When GaN (+1.5% isotropic strain within the (11-20) plane) is calculated with GFN1-xTB (tight binding) (remark: without LO-TO splitting), the ω$_{max}$(Γ) is 442 cm-1. In experiments on unstrained GaN (P63mc), the highest zone-centre phonon is 692 cm⁻¹ (300 K, inelastic x-ray scattering).
When a nanosheet of Se$_{3}$SnTeZr is calculated with PBEsol (remark: doubtful), the electron work function is 5.45 eV.
When GaN$_{5}$Sc$_{3}$Y (R3m) is calculated with PET-OMat-S (machine-learned potential) (remark: without LO-TO splitting), the ω$_{max}$(Γ) is 634 cm-1.
We ran PBE+D4 on Al$_{5}$As$_{6}$Ga (Pmm2) (-1.5% isotropic strain within the (001) plane) and found that its directionally averaged hole effective mass (harmonic mean) is 0.204 m_0.